{"compound": "monoclinic Mg11RuW12O48", "space_group": "P2", "system": "nonmagnetic calculation", "method": "r²SCANh", "volume [Å3/atom]": 11}
{"compound": "cubic TiCoPtGa", "space_group": "F-43m", "method": "r2SCAN", "calculated energy band gap [eV]": 0.0}
{"compound": "Sr3LaSc8O16", "space_group": "Pm", "system": "(10-1) surface", "method": "r2SCAN", "surface energy [J/m²]": 1.4}
{"compound": "ilmenite-type ZnSnO3", "method": "HSE06", "net spin moment [Bohr magnetons per atom]": 0.0}
{"compound": "orthorhombic La3Bi9O16(NO3)4", "space_group": "Pmm2", "method": "HSE06", "calculated fundamental gap including spin–orbit effects [eV]": 2.66, "density [g/cm3]": 7.13, "energy above the lowest-energy combination of other phases [meV per atom]": -21}
{"compound": "trigonal Hf2Hg3N", "space_group": "P-3m1", "system": "(0001) face", "method": "r2SCAN", "vacuum work function [eV]": 4.2}
{"compound": "cubic SnTe", "space_group": "P213", "method": "HSE06", "calculated minimum vertical gap between the valence and conduction bands [eV]": 1.24, "calculated fundamental gap including spin–orbit effects [eV]": 1.12, "observed": "SnTe (Fm-3m): band gap 0.18 eV; SnTe (rock salt, Fm-3m): band gap 0.18 eV"}
{"compound": "tetragonal Hg3Cd2Be5Te10", "space_group": "I-42d", "method": "r²SCAN+rVV10", "E_form [eV/atom]": -0.4}
{"compound": "trigonal Pd2OsTe6", "space_group": "P-31m", "method": "r²SCAN+rVV10", "volume [Å3/atom]": 24}
{"compound": "monoclinic CaMnB2O6", "space_group": "C2/c", "method": "r2SCAN", "net spin moment [Bohr magnetons per atom]": 0.0}
{"compound": "tetragonal SnGe2Si", "space_group": "I-42d", "method": "HSE06", "calculated energy band gap [eV]": 0.9}
{"compound": "NaBaZrTaO6", "space_group": "P4/nmm", "method": "HSE06", "calculated energy band gap [eV]": 4.3}
{"compound": "orthorhombic YZn2", "space_group": "Imma", "system": "(031) face", "method": "r2SCAN", "remark": "perhaps lowered by a distortion", "surface energy [J/m²]": 1.3}
{"compound": "half-Heusler VFeSb", "method": "r²SCAN+rVV10", "net spin moment [Bohr magnetons per atom]": 0.0}
{"compound": "hexagonal Ca3(BO3)As", "space_group": "P63/mmc", "system": "ion: Cu, by: interstitial, directions: 1", "method": "a search for hops corrected in HSE06 (with a learned potential, which alone relaxed some or all structures)", "HSE06 diffusion barrier for interstitial copper along the most favourable path [eV]": 0.27}
{"compound": "LiTiO(AsO4)", "space_group": "Pnma", "method": "r2SCAN", "ε_elec from r2SCAN": 3.71}